First-principles data

Crystal, Symmetry, System, Functional, Remark, Result, experimental value
Zr2Pd9Al, "P4/mmm, tetragonal", "neutral aluminum-on-palladium antisite defect (site 3 of 4), 24-atom cell", r2SCAN+SOC, -, density of states N(E) averaged over approximately EF ± 0.4 eV 0.428 states/eV per atom, -
Pt2Ag3, -, "thin film exposing the (110) face, about 9 Å thick ({210} on the underlying cubic axes), with Au for the outermost Ag", PBEsol, -, work function Φ 5.1 eV, -
L12 MnNi3, Pm-3m, "Fe substituting for Ni, 1 in 24", r2SCAN, -, density of states N(E) averaged over approximately EF ± 0.4 eV 0.628 states/eV per atom; spin polarization around the Fermi energy -27.41 %; net spin magnetization integrated over the cell 46.89 Bohr magnetons; largest local magnetic moment (spin contribution) 3.629 Bohr magnetons, -
Co3Ni, "Pm-3m, cubic", "(111) surface plane, 10.0 Å film", LDA, -, total magnetic moment per atom 1.4 μB/atom, -
Ba3NiSb2O9, "P-3m1, trigonal", "neutral interstitial copper, 30-atom cell", PBEsol, "doubtful: the moment doesn't fit the electron count, so bands are partly filled on this k-mesh", density of states N(E) averaged over approximately EF ± 0.4 eV 0.163 states/eV per atom; spin polarization around the Fermi energy -71.94 %; net spin magnetization integrated over the cell 3.288 Bohr magnetons; largest local magnetic moment (spin contribution) 1.501 Bohr magnetons, -
MgHfTiAg, "Cmm2, orthorhombic", -, TM, -, density of states N(E) averaged over approximately EF ± 0.4 eV 0.653 states/eV per atom, -
monoclinic In2Ge2O7, -, "beryllium-for-indium substitution, 1 in 6", r2SCAN, -, calculated widest band gap in the vicinity of the Fermi level 2.746 eV; calculated E_gap (HOMO-LUMO) 0.000 eV, undoped In2Ge2O7 (C2/m): band gap = 4.43 eV
Au5Ag3In6Sn2, Pmm2, "neutral Au-on-In antisite (site 4 of 4), 32-atom cell", HSE06, -, density of states N(E) averaged over approximately EF ± 0.4 eV 0.295 states/eV per atom, -
Ba2Y2Bi2S, "I4/mmm, tetragonal", "(100) surface plane, 7.7 Å film", rev-vdW-DF2, doubtful: it includes the strain energy of another functional's geometry, γ_surf 0.7 J/m2, -
ZrTiO4, "P2/c, monoclinic", "yttrium-for-zirconium substitution, 1 in 4", HSEsol, -, calculated widest band gap in the vicinity of the Fermi level 4.128 eV; calculated E_gap (HOMO-LUMO) 0.000 eV; net spin magnetization integrated over the cell 0.998 Bohr magnetons; largest local magnetic moment (spin contribution) 0.131 Bohr magnetons, "undoped ZrTiO4 (alloy, Pbcn): band gap = 3.65 eV (diffuse reflectance at room temperature)"
Zr6FeGaSn, "P-6, hexagonal", -, r2SCAN, -, density 7.088 g/cm³; average nearest-neighbor distance 2.763 Å; unit cell dimension a 7.946 Å; lattice constant c 3.392 Å; mean interatomic distance between gallium and its 11 nearest neighbouring atoms 3.027 Å; mean interatomic distance between tin and its 11 nearest neighbouring atoms 3.115 Å, -
InGaBSb3, "Imm2, orthorhombic", -, PBEsol, -, "speed of sound (shear waves, polycrystal) 2.206 km/s; Debye temperature from elastic constants 246.0 K", -
MgBePb2P4, "I-4, tetragonal", -, r2SCAN, doubtful, me* 0.22 m_e, -
Zr5MoRh4, P4/mmm, "(110) surface, 7.0 Å film", r2SCAN+SOC, -, work function Φ 4.0 eV, -
ScIn2S4, "Imma, orthorhombic", "tin-for-indium substitution (4-fold site), 1 in 8", rev-vdW-DF2, -, density of states N(E) averaged over approximately EF ± 0.4 eV 0.286 states/eV per atom, -
ZnNa2SiSe4, "Fmm2, orthorhombic", -, HSE12, -, calculated electronic band gap 2.4 eV, -